DFT results

4H-ZnSe (P6₃mc) / GGA-PBEsol / lowest optical-branch frequency at the BZ center (negative for an imaginary mode): 43.70 cm-1
Ga4TeSeS2 (P3m1) / r2SCAN+D3(BJ) / hole effective mass (harmonic mean over directions): 0.270 m0
CuVOTe (P4/nmm), biaxial ε∥ = -0.5%, (001) plane / GGA-PBEsol / a-axis lattice constant: 3.571 Å / lattice parameter c: 9.450 Å / density: 7.112 g/cm^3 / mean nearest-neighbour distance: 2.303 Å / d_min(Te–first shell): 2.659 Å / maximum first-shell bond length around tellurium: 2.659 Å
BiSbSe₂Te (R3m) / PBE+D3(BJ) (remark: without LO-TO splitting) / top zone-centre optical mode: 181 cm-1; vs observed: highest zone-centre phonon = 186.6 cm⁻¹ (5 K, polarised Raman scattering)
CeLaH4 (R-3m) / GGA-PBE / computed band-gap energy: 0.0 eV
RuPtNiSi₆ (Imm2) / MACE-MPA-0 (machine-learned potential) / formation energy: -0.4 eV atom⁻¹
Ag₃Cu₄Al₃ (P3m1), biaxial ε∥ = +1.5%, (0001) plane / GGA-PBEsol / V/N: 14 A^3/atom
NiHI (P63/mmc), -1.5% uniaxial strain along [0001] / DFT-LDA / computed band-gap energy: 0.0 eV
ordered K₀.₅Na₀.₅CrF₄ (Immm) / GGA-PBE / largest local magnetic moment (spin contribution): 2.763 μ_B
In₂AlPAs₂ (I-4m2) / PET-OMat-S+D3(BJ) (machine-learned potential) / V/N: 25 A^3/atom
WMoCSi (P3m1) / GGA-PBE / lowest optical-branch frequency at the BZ center (negative for an imaginary mode): 163.7 cm-1
orthorhombic CsCaI₃ (Pnma) / GGA-PBEsol / density: 4.331 g/cm^3 / mean nearest-neighbour distance: 3.224 Å / a-axis lattice constant: 10.49 Å / lattice constant b: 4.640 Å / lattice parameter c: 17.45 Å / average distance from the Cs site to its 8 nearest neighbors: 3.880 Å; vs observed: density = 4.1 g/cm³ (single crystal), a = 8.623, b = 12.282, c = 8.555 Å (on the paper's own axes)
scheelite-type KTcO₄ (I4₁/a), at 9 gigapascals / HSE / computed minimum direct energy gap: 4.484 eV
α-quartz SiO₂ (P3₁21), biaxial ε∥ = +2%, (0001) plane / non-SCC DFTB (tight binding) / lowest optical-branch frequency at the BZ center (negative for an imaginary mode): 96.82 cm-1
ordered Ta₁.₅Nb₀.₅O₅ (Pm) / HSE06@PBE / computed minimum direct energy gap: 4.254 eV
WC-type VN / GGA-PBE / mean Fermi speed: 2.436 10⁵ m/s / energy relative to the rock-salt phase: -195.7 meV/atom
Ca₂MgCr₂O₇ (Cmc2₁) / PBE+U / V/N: 11 A^3/atom
InNbC₂ (P6₃mc), biaxial ε∥ = -1.2%, (11-20) plane / vdW-DF-C09 (remark: doubtful: the gap is so narrow that the bands may be inverted) / CBM effective mass: 0.69 m0
ordered W₀.₅Mo₀.₅Se₂ (P-6m2), biaxial ε∥ = -1.5%, (0001) plane / PET-MAD-S 1.6+D3(BJ) (machine-learned potential) / strain energy: 6.152 meV/atom / direction-averaged in-plane stress σip (positive for tension): -3.233 GPa
PbSi4Ge5 (I-4m2) / r2SCAN+SOC (remark: doubtful: it includes the strain energy of another functional's geometry) / formation energy: 0.1 eV atom⁻¹
BaPbZr₂O₆ (Pm) / GGA-PBEsol / CBM effective mass: 0.70 m0
ordered Sr₀.₅Ca₀.₅TiO₃ (P4mm), using the SrPbTi₂O₆ cell parameters / r²SCAN / hole effective mass (harmonic mean over directions): 1.390 m0
Sr₂Mn₂ZnAs₃ (I4mm) / r²SCAN (remark: not the ground state; doubtful: it includes the strain energy of another functional's geometry) / formation energy: -0.5 eV atom⁻¹
Sr₄GeBr₄ (P-43m) / r²SCAN / computed band-gap energy: 0.4 eV
FeMnPdNi (Pmmm), ε_[010] = +1%, uniaxial / GGA-PBE / density of states within about 0.2 eV of the Fermi energy: 1.046 states/eV per atom / mean Fermi speed: 3.063 10⁵ m/s / spin polarization near EF: -58.21 % / largest local magnetic moment (spin contribution): 3.517 μ_B / strain energy: 0.283 meV/atom / uniaxial stress σ (positive in tension): 0.839 GPa
Sr₆V₅O₁₅ (P1) / PBE+U / magnetic moment: 0.3 Bohr magnetons per atom
HfNb₄C₂N₃ (R3m), biaxial ε∥ = +1.6%, (0001) plane / GGA-PBEsol / ε⊥ (normal to the (0001) plane): -1.422 %
HfSnSe₂Te₂, 2D sheet, +3% in-plane biaxial strain / GGA-PBE / density of states within about 0.2 eV of the Fermi energy: 0.267 states/eV per atom / average in-plane stress σ2D (+ tensile, − compressive): 1.336 N/m
BaTiS2H2 (Pmm2), on the lattice of BaTiSe2H2 / GGA-PBEsol / computed minimum direct energy gap: 0.728 eV
Fe₂AlB₂ (Cmmm), biaxial ε∥ = +0.8%, (001) plane / GGA-PBE / a-axis lattice constant: 2.938 Å / lattice constant b: 11.11 Å / lattice parameter c: 2.834 Å / density: 5.754 g/cm^3 / mean nearest-neighbour distance: 2.021 Å / d_min(Al–first shell): 2.296 Å; vs observed: Fe2AlB2 (Cmmm): a = 2.926, b = 11.032, c = 2.868 Å (powder XRD, on the paper's own axes)
ZrTi3Co4 (P4/mmm) / GGA-PBE / formation energy: -0.3 eV atom⁻¹
Sr2ScTaO6 (Amm2) / MACE-MPA-0 (machine-learned potential) / V/N: 14 A^3/atom